Computed values

Within r²SCAN+rVV10, CsAuO in I4/mmm is found to have an average volume per atom of 26 Å^3/atom. When it is measured, the volume is 26.54 Å³/atom (diffraction). YAl2Si2 in No. 164 was studied in r²SCAN+rVV10, where its average volume per atom equals 20 Å^3/atom. Measurements on it find a volume of 20.06 Å³/atom (diffraction). NiSi4P3 in No. 59 (NSP calculation) was studied in r2SCAN meta-GGA, where its average volume per atom equals 18 Å^3/atom. Tc2RuSi2 in No. 107 was studied in r2SCAN meta-GGA, where its average volume per atom equals 13 Å^3/atom. YCCl in No. 12 was studied in GGA-PBE, where its average volume per atom equals 22 Å^3/atom. LuOCl in No. 129 was studied in r²SCAN+D4, where its average volume per atom equals 16 Å^3/atom. Within r²SCAN+U, MgCrMoO4 in P-4m2 is found to have an average volume per atom of 11 Å^3/atom. Within r²SCAN+rVV10, Mg4SbS2Br in No. 121 is found to have an average volume per atom of 27 Å^3/atom. Hg6(PF6)Te4F3 in R3 (no spin) was studied in r2SCAN meta-GGA, where its average volume per atom equals 30 Å^3/atom. Rb2NaAlSb2 in No. 72 was studied in r²SCAN+rVV10, where its average volume per atom equals 34 Å^3/atom. Within GGA-PBEsol, SrMg3Ga in No. 129 is found to have an average volume per atom of 25 Å^3/atom. CsPbF3 in Amm2 was studied in r²SCAN+rVV10, where its average volume per atom equals 22 Å^3/atom. Measurements on CsPbF3 (Pm-3m) find a volume of 22.12 Å³/atom (diffraction). Sr2LaF7 in No. 79 was studied in r2SCAN meta-GGA, where its average volume per atom equals 15 Å^3/atom. Within r2SCAN meta-GGA, CsSbO2 in No. 15 is found to have an average volume per atom of 24 Å^3/atom. Within r2SCAN meta-GGA, HfBeB in No. 47 is found to have an average volume per atom of 11 Å^3/atom. PbSb2Te4 in No. 166 was studied in optB86b-vdW, where its average volume per atom equals 33 Å^3/atom.